DFT (PBEsol) run on LaRuNiAs2 in P4/nmm, (100) surface, 8.5 Å film finished: density of states within about 0.2 eV of the Fermi level = 0.814 states/eV per atom
HSE06 hybrid DFT run on GaBiTeO6(11-20) surface in P312, #149, 5.2 Å thick finished: calculated smallest direct gap = 3.822 eV [expt.: bulk GaBiTeO6 (P312): band gap = 3.49 eV (298 K, UV-vis diffuse reflectance)]
r2SCAN+rVV10 run on InMnLa3S7 in P63, #173 (remark: not the ground state) finished: magnetic moment = 0.42 μB/atom
WC run on ordered In0.875Ga0.125As in I-4m2, #119, Al_In center (site 3 of 3), 1 in every 14 substituted finished: calculated gap between filled and empty levels = 0.000 eV
optB88-vdW run on In2Cu9Sc in C2/m, #12, neutral Vac_Cu center (site 3 of 3), supercell size: 36 atoms finished: density of states within about 0.4 eV of the Fermi level = 0.479 states/eV per atom
HSE06 hybrid DFT run on WRuNiSi3 in R3m, (11-20) surface, 5.8 Å film finished: calculated band gap = 0.00 eV
DFT-LDA run on NiAs-type aluminum phosphide(10-10) surface, 12.4 Å thick (remark: doubtful: it includes the strain energy of another functional's geometry) finished: surface energy = 1.35 J/m2
r2SCAN meta-GGA run on TaZrHf2Si2(110) surface in Fmm2, #42, 8.9 Å thick finished: mean distance to the nearest neighbour = 2.669 Å, distance between the film's outermost nuclei = 7.715 Å, shortest distance between two atoms = 2.535 Å
r2SCAN+D4 run on MgIn8Bi6 in R-3, neutral In interstitial, 30-atom cell, from the pure elements finished: formation energy = 0.15 eV
r2SCAN meta-GGA run on Ru5Ti4Si in P4/mmm, #123 finished: density of states within about 0.2 eV of the Fermi level = 0.160 states/eV per atom
r2SCAN meta-GGA run on Sn3GaSc2 in I41/amd, #141 finished: density of states within about 0.4 eV of the Fermi level = 0.453 states/eV per atom
DFT (PBEsol) run on AuSnSbTe3 in P21/m finished: calculated band gap = 0.33 eV
HSE06 hybrid DFT run on InSb2Se, freestanding sheet (remark: doubtful) finished: work function = 5.50 eV
r2SCAN meta-GGA run on CuAl2O4 (copper aluminate) in I41/amd, #141, Sn_Cu center, 1 in every 4 substituted finished: density of states within about 0.4 eV of the Fermi level = 0.296 states/eV per atom, spin polarisation near the Fermi level = -75.30 %, net spin moment of the cell = 1 μB, largest spin moment on one atom = 0.311 μB
r2SCAN+SOC run on Sr2IrGe in Amm2 finished: density of states within about 0.2 eV of the Fermi level = 0.509 states/eV per atom, mean Fermi velocity = 4.235 10⁵ m/s
HSE06 hybrid DFT run on SnCuAg2 in P4/mmm, #123, neutral Vac_Cu center, 32-site supercell, all Δμ = 0 relative to the elemental phases (remark: doubtful: it includes the strain energy of another functional's geometry) finished: formation energy = 0.29 eV